HISS run on monoclinic HfMnAu₆ in C2/m, monoclinic, uniaxial strain ε = +1.2% along [010] finished: mean atomic volume = 18 Å³/atom
r²SCAN run on MoNi3 in Pmmn finished: mean atomic volume = 12 Å³/atom [experimental value: volume 11.90 Å³/atom (diffraction)]
r2SCAN+D3(BJ) run on triclinic C₆H₁₆Al₂Cl₄N₂ in P1̄, triclinic, uniaxial strain ε = +1% along [010] finished: mean atomic volume = 11 Å³/atom
GGA-PBEsol run on tetragonal CoNi₃ in P4/nmm, tetragonal finished: mean atomic volume = 10 Å³/atom